Simulation summary

Within r2SCAN, Cs2PO3F (Pnma) is found to have a zz component of the P electric-field-gradient tensor in its principal axis system of 9.86 ×10²¹ V/m², a P-site field-gradient asymmetry parameter of 0.02, a zz component of the F electric-field-gradient tensor in its principal axis system of 15.5 ×10²¹ V/m² and a F-site field-gradient asymmetry parameter of 0.01. Within r2SCAN, Nb3Ru4Sn (Pmma) is found to have a zz component of the Sn electric-field-gradient tensor in its principal axis system of -2.79 ×10²¹ V/m² and a Sn-site field-gradient asymmetry parameter of 0.85. C12H16N2O (P-1) was studied in r²SCAN+rVV10, where its zz component of the O electric-field-gradient tensor in its principal axis system equals -15.5 ×10²¹ V/m², its O-site field-gradient asymmetry parameter equals 0.19, its magnitude of the O quadrupole coupling constant equals 9.59 MHz and its frequency of the uppermost O NQR line equals 2.86 MHz. Within r²SCAN+rVV10, C21H15ClO (Cc) is found to have a zz component of the O electric-field-gradient tensor in its principal axis system of -17.4 ×10²¹ V/m², an O-site field-gradient asymmetry parameter of 0.16, a magnitude of the O quadrupole coupling constant of 10.8 MHz, a frequency of the uppermost O NQR line of 3.22 MHz, a zz component of the Cl electric-field-gradient tensor in its principal axis system of 34.3 ×10²¹ V/m² and a Cl-site field-gradient asymmetry parameter of 0.14. Within r2SCAN, Mg2Pt5CuB2 (P4/mbm) is found to have a zz component of the Mg electric-field-gradient tensor in its principal axis system of 0.60 ×10²¹ V/m², a Mg-site field-gradient asymmetry parameter of 0.56, a magnitude of the Mg quadrupole coupling constant of 2.90 MHz, a frequency of the uppermost Mg NQR line of 0.825 MHz, a zz component of the Cu electric-field-gradient tensor in its principal axis system of -0.42 ×10²¹ V/m² and a Cu-site field-gradient asymmetry parameter of 0.00. Within r2SCAN, Sc3Zr2Ag3 (Immm) is found to have a zz component of the Zr electric-field-gradient tensor in its principal axis system of 8.61 ×10²¹ V/m², a Zr-site field-gradient asymmetry parameter of 0.20, a magnitude of the Zr quadrupole coupling constant of 36.6 MHz and a frequency of the uppermost Zr NQR line of 10.9 MHz. Hf2CoRu5B2 (P4/mbm) was studied in r2SCAN, where its zz component of the Hf electric-field-gradient tensor in its principal axis system equals -8.47 ×10²¹ V/m², its Hf-site field-gradient asymmetry parameter equals 0.45, its magnitude of the Hf quadrupole coupling constant equals 690 MHz, its frequency of the uppermost Hf NQR line equals 145 MHz, its zz component of the Co electric-field-gradient tensor in its principal axis system equals 1.86 ×10²¹ V/m² and its Co-site field-gradient asymmetry parameter equals 0.00. KMnPO3F3 (P2_1/c) was studied in r²SCAN+U, where its zz component of the K electric-field-gradient tensor in its principal axis system equals 1.69 ×10²¹ V/m², its K-site field-gradient asymmetry parameter equals 0.58, its magnitude of the K quadrupole coupling constant equals 2.46 MHz, its frequency of the uppermost K NQR line equals 1.30 MHz, its zz component of the P electric-field-gradient tensor in its principal axis system equals 7.33 ×10²¹ V/m² and its P-site field-gradient asymmetry parameter equals 0.23. MgZr2Mn (P4/mmm) was studied in r2SCAN, where its zz component of the Mg electric-field-gradient tensor in its principal axis system equals -1.60 ×10²¹ V/m², its Mg-site field-gradient asymmetry parameter equals 0.00, its magnitude of the Mg quadrupole coupling constant equals 7.71 MHz, its frequency of the uppermost Mg NQR line equals 2.31 MHz, its zz component of the Zr electric-field-gradient tensor in its principal axis system equals -2.51 ×10²¹ V/m² and its Zr-site field-gradient asymmetry parameter equals 0.00. Rh5PdAl4 (P4/mmm) was studied in r2SCAN, where its zz component of the Pd electric-field-gradient tensor in its principal axis system equals -1.56 ×10²¹ V/m², its Pd-site field-gradient asymmetry parameter equals 0.00, its magnitude of the Pd quadrupole coupling constant equals 24.9 MHz and its frequency of the uppermost Pd NQR line equals 7.48 MHz. RbPuV2O8 (C2/m) was studied in r²SCAN+U, where its zz component of the Rb electric-field-gradient tensor in its principal axis system equals -3.38 ×10²¹ V/m², its Rb-site field-gradient asymmetry parameter equals 0.21, its magnitude of the Rb quadrupole coupling constant equals 10.9 MHz, its frequency of the uppermost Rb NQR line equals 5.50 MHz, its zz component of the V electric-field-gradient tensor in its principal axis system equals -2.93 ×10²¹ V/m² and its V-site field-gradient asymmetry parameter equals 0.63. Ca2TiSn2O8 (C2/m) was studied in r2SCAN, where its zz component of the Ca electric-field-gradient tensor in its principal axis system equals -2.41 ×10²¹ V/m², its Ca-site field-gradient asymmetry parameter equals 0.55, its magnitude of the Ca quadrupole coupling constant equals 2.37 MHz, its frequency of the uppermost Ca NQR line equals 0.492 MHz, its zz component of the Ti electric-field-gradient tensor in its principal axis system equals 3.58 ×10²¹ V/m² and its Ti-site field-gradient asymmetry parameter equals 0.77. Ba3P2O (Pbam) was studied in r²SCAN+rVV10, where its zz component of the O electric-field-gradient tensor in its principal axis system equals -4.36 ×10²¹ V/m², its O-site field-gradient asymmetry parameter equals 0.03, its magnitude of the O quadrupole coupling constant equals 2.70 MHz and its frequency of the uppermost O NQR line equals 0.810 MHz. CuMn4S8 (F-43m) was studied in r2SCAN, where its zz component of the Cu electric-field-gradient tensor in its principal axis system equals 0.00 ×10²¹ V/m², its zz component of the Mn electric-field-gradient tensor in its principal axis system equals -0.31 ×10²¹ V/m², its Mn-site field-gradient asymmetry parameter equals 0.00, its magnitude of the Mn quadrupole coupling constant equals 2.46 MHz and its frequency of the uppermost Mn NQR line equals 0.737 MHz. Hf3InB (Pm-3m) was studied in r2SCAN, where its zz component of the Hf electric-field-gradient tensor in its principal axis system equals -62.5 ×10²¹ V/m², its Hf-site field-gradient asymmetry parameter equals 0.00, its magnitude of the Hf quadrupole coupling constant equals 5093 MHz, its frequency of the uppermost Hf NQR line equals 1091 MHz, its zz component of the In electric-field-gradient tensor in its principal axis system equals 0.00 ×10²¹ V/m² and its zz component of the B electric-field-gradient tensor in its principal axis system equals 0.00 ×10²¹ V/m². Within r²SCAN+rVV10, TlBiBr4 (C2/c) is found to have a zz component of the Tl electric-field-gradient tensor in its principal axis system of 5.47 ×10²¹ V/m², a Tl-site field-gradient asymmetry parameter of 0.92, a zz component of the Bi electric-field-gradient tensor in its principal axis system of -2.82 ×10²¹ V/m², a Bi-site field-gradient asymmetry parameter of 0.95, a magnitude of the Bi quadrupole coupling constant of 28.8 MHz and a frequency of the uppermost Bi NQR line of 4.43 MHz. Within r2SCAN, CrThO4(IO3)2 (P2_12_12_1) is found to have a zz component of the Cr electric-field-gradient tensor in its principal axis system of 0.85 ×10²¹ V/m², a Cr-site field-gradient asymmetry parameter of 0.81, a magnitude of the Cr quadrupole coupling constant of 3.07 MHz, a frequency of the uppermost Cr NQR line of 1.70 MHz, a zz component of the Th electric-field-gradient tensor in its principal axis system of 23.1 ×10²¹ V/m² and a Th-site field-gradient asymmetry parameter of 0.55. Within r2SCAN, La2Ni3PtGe4 (P-4m2) is found to have a zz component of the La electric-field-gradient tensor in its principal axis system of 2.04 ×10²¹ V/m², a La-site field-gradient asymmetry parameter of 0.73, a magnitude of the La quadrupole coupling constant of 10.2 MHz and a frequency of the uppermost La NQR line of 2.06 MHz. La2RuZn16 (R3m) was studied in r2SCAN, where its zz component of the Ru electric-field-gradient tensor in its principal axis system equals 3.38 ×10²¹ V/m², its Ru-site field-gradient asymmetry parameter equals 0.00, its magnitude of the Ru quadrupole coupling constant equals 37.6 MHz and its frequency of the uppermost Ru NQR line equals 11.3 MHz. Within r2SCAN, α-cristobalite SiO2 (P4_12_12) is found to have a zz component of the Si electric-field-gradient tensor in its principal axis system of -0.35 ×10²¹ V/m², a Si-site field-gradient asymmetry parameter of 0.97, a zz component of the O electric-field-gradient tensor in its principal axis system of 9.15 ×10²¹ V/m², an O-site field-gradient asymmetry parameter of 0.16, a magnitude of the O quadrupole coupling constant of 5.66 MHz and a frequency of the uppermost O NQR line of 1.69 MHz. As measured, SiO2 (P41212) has a field gradient asymmetry of 0.125 (for O) and a quadrupole coupling of 5.3 MHz (for O, for ¹⁷O). Cu10Fe2Sb4S13 (I-42m) was studied in r2SCAN, where its zz component of the Fe electric-field-gradient tensor in its principal axis system equals -3.58 ×10²¹ V/m², its Fe-site field-gradient asymmetry parameter equals 0.21, its zz component of the Sb electric-field-gradient tensor in its principal axis system equals -23.8 ×10²¹ V/m², its Sb-site field-gradient asymmetry parameter equals 0.35, its magnitude of the Sb quadrupole coupling constant equals 313 MHz and its frequency of the uppermost Sb NQR line equals 91.8 MHz. Within r2SCAN, MnPd3O8 (R-3m) is found to have a zz component of the Mn electric-field-gradient tensor in its principal axis system of -2.69 ×10²¹ V/m², a Mn-site field-gradient asymmetry parameter of 0.00, a magnitude of the Mn quadrupole coupling constant of 21.5 MHz and a frequency of the uppermost Mn NQR line of 6.45 MHz. Sc3HfCu4 (R-3m) was studied in r2SCAN, where its zz component of the Hf electric-field-gradient tensor in its principal axis system equals -0.81 ×10²¹ V/m², its Hf-site field-gradient asymmetry parameter equals 0.00, its magnitude of the Hf quadrupole coupling constant equals 65.7 MHz and its frequency of the uppermost Hf NQR line equals 14.1 MHz. Within r²SCAN+rVV10, Rb3Pb2US6 (C2/m) is found to have a zz component of the Pb electric-field-gradient tensor in its principal axis system of -0.84 ×10²¹ V/m² and a Pb-site field-gradient asymmetry parameter of 0.28. Within r2SCAN, Mg2Cu2Zn (C2/c) is found to have a zz component of the Mg electric-field-gradient tensor in its principal axis system of 0.76 ×10²¹ V/m², a Mg-site field-gradient asymmetry parameter of 0.84, a magnitude of the Mg quadrupole coupling constant of 3.66 MHz, a frequency of the uppermost Mg NQR line of 0.995 MHz, a zz component of the Cu electric-field-gradient tensor in its principal axis system of -4.11 ×10²¹ V/m² and a Cu-site field-gradient asymmetry parameter of 0.78. CaZn2Ga3 (Immm) was studied in r2SCAN, where its zz component of the Ca electric-field-gradient tensor in its principal axis system equals 1.03 ×10²¹ V/m², its Ca-site field-gradient asymmetry parameter equals 0.58, its magnitude of the Ca quadrupole coupling constant equals 1.02 MHz and its frequency of the uppermost Ca NQR line equals 0.210 MHz. Within r2SCAN, CaYPtCu (Amm2) is found to have a zz component of the Cu electric-field-gradient tensor in its principal axis system of 4.13 ×10²¹ V/m², a Cu-site field-gradient asymmetry parameter of 0.47, a magnitude of the Cu quadrupole coupling constant of 22.0 MHz and a frequency of the uppermost Cu NQR line of 11.4 MHz. Ti3Au4In (P4/mmm) was studied in r2SCAN, where its zz component of the In electric-field-gradient tensor in its principal axis system equals 12.4 ×10²¹ V/m², its In-site field-gradient asymmetry parameter equals 0.00, its magnitude of the In quadrupole coupling constant equals 231 MHz and its frequency of the uppermost In NQR line equals 38.4 MHz. Tl2AuCl4 (P4/mmm) was studied in r²SCAN+rVV10, where its zz component of the Tl electric-field-gradient tensor in its principal axis system equals -2.02 ×10²¹ V/m², its Tl-site field-gradient asymmetry parameter equals 0.78, its zz component of the Cl electric-field-gradient tensor in its principal axis system equals 15.3 ×10²¹ V/m², its Cl-site field-gradient asymmetry parameter equals 0.04, its magnitude of the Cl quadrupole coupling constant equals 30.2 MHz and its frequency of the uppermost Cl NQR line equals 15.1 MHz. C13H8CuF3N2Se (C2/m) was studied in r²SCAN+rVV10, where its zz component of the N electric-field-gradient tensor in its principal axis system equals -7.18 ×10²¹ V/m², its N-site field-gradient asymmetry parameter equals 0.15, its magnitude of the N quadrupole coupling constant equals 3.55 MHz, its frequency of the uppermost N NQR line equals 2.79 MHz, its zz component of the Cu electric-field-gradient tensor in its principal axis system equals 2.91 ×10²¹ V/m² and its Cu-site field-gradient asymmetry parameter equals 0.20. Within r2SCAN, La2Pd2Ge3 (Cmcm) is found to have a zz component of the Pd electric-field-gradient tensor in its principal axis system of -1.69 ×10²¹ V/m², a Pd-site field-gradient asymmetry parameter of 0.66, a magnitude of the Pd quadrupole coupling constant of 27.0 MHz and a frequency of the uppermost Pd NQR line of 7.55 MHz. Within r2SCAN, Co2NiGe2 (Pmma) is found to have a zz component of the Ni electric-field-gradient tensor in its principal axis system of 2.09 ×10²¹ V/m², a Ni-site field-gradient asymmetry parameter of 0.61, a magnitude of the Ni quadrupole coupling constant of 8.18 MHz and a frequency of the uppermost Ni NQR line of 4.34 MHz.